[r²SCAN] BaZnGe3 in I4mm: crystal density = 6.19 g/cm^3, formation energy with respect to competing phases = 66 meV per atom, atomization energy per atom = 3.38 eV/atom, total density of states (TDOS) at EF = 0.31 per eV per atom
[r²SCAN] W3C in R-3c: formation energy from the elements = 0.07 eV/atom
[r2SCAN+U] MgBeO2 in P3m1, No. 156: formation energy from the elements = -2.83 eV/atom
[HSE06] HgVO3 in P-1, No. 2, carriers: holes: smallest principal hole effective mass (HSE06) = 0.37 mₑ, mh* in the heaviest direction (HSE06) = 25.16 mₑ, assured valence-band density of states effective mass at the HSE06 level = 1.85 mₑ, Nv*K* for holes (HSE06) = 3.2, assured HSE06 complexity factor for holes = 2.9, HSE06 minimum direct VB1–VB2 splitting near the VBM = 1.16 eV
[r2SCAN+rVV10] rock-salt CdS in Fm-3m, No. 225: mean atomic volume = 20.0 Å³/atom; vs measured: CdS (F-43m): volume = 24.81 Å³/atom (diffraction)
[r²SCAN] AlAs in Pbam, No. 55, (010) facet: surface formation energy = 0.82 J/m2
[r²SCAN] Pd2H3 in R-3c, No. 167, (10-10) facet: work function = 4.96 eV
[full matrix elements in PBEsol, on HSE06's bands] VBO4 in I41/amd, No. 141, carriers: holes: mobility of holes computed using the full matrix elements = 50 cm²/(V s)
[LDA against the same mixture relaxed again] Fe2CoNi in Fm-3m, No. 225, compare: mixture: LDA energy relative to the mixture of competing phases = 104 meV per atom
[G0W0@r2SCAN] Sc3HfN4 in Cmmm, No. 65, start: r²SCAN: τe at 2 eV (G₀W₀) = 6.5 fs, λ_IMFP of electrons at an energy of 2 eV (G0W0) = 5.1 nm, λ_IMFP of electrons at an energy of 5 eV (G0W0) = 0.8 nm
[isotropic Eliashberg theory in r2SCAN] LaAg3Zn2 in P6/mmm, spin-orbit: if heavy: r2SCAN superconducting transition temperature from isotropic Eliashberg theory including any spin-orbit correction = 0.8 K
[r²SCAN] LiZnAlS3 in Cc, No. 9: formation energy from the elements = -1.29 eV/atom